DFT results

Crystal  Space group  Method  Remark  Result  experiment
cubic IrSn2  Fm-3m  r2SCAN+rVV10  -  formation enthalpy -0.32 eV atom⁻¹  -
orthorhombic FeSe2  -  r2SCAN+D3  -  magnetic moment per atom 0.00 μ_B/atom  -
cubic Laves phase NbCo2  -  DFT (PBEsol)  -  formation enthalpy -0.20 eV atom⁻¹  formation enthalpy = -13.7 kcal/mol (298 K)
rhombohedral CuCrO2  R-3m  PBE+D3  -  highest Γ-point phonon frequency including LO-TO splitting 718 cm⁻¹  -
tetragonal EuSe2  I4/mcm  r2SCANh  in its own antiferromagnetic order  magnetic moment per atom 0.00 μ_B/atom  saturation moment per atom = 2.333 μB (tetragonal, single crystal, in a saturating field, 2 K, isothermal magnetisation)
cubic NaBrO3  P2_13  AM05  -  length of lattice vector a 6.789 angstrom  a = 6.71 Å (gamma-irradiated to 14.84 Mrad, X-ray symmetric focusing camera)
alpha-MnSO4  -  vdW-DF-cx  in its own antiferromagnetic order  magnetic moment per atom 0.00 μ_B/atom  -
orthorhombic NaNO2  Imm2  PBE+D3  -  polycrystalline shear modulus G 11.9 GPa; E_iso 31.4 GPa; isotropic Poisson's ratio 0.314; C11 33.8 GPa; C12 21.9 GPa; C13 11.5 GPa  -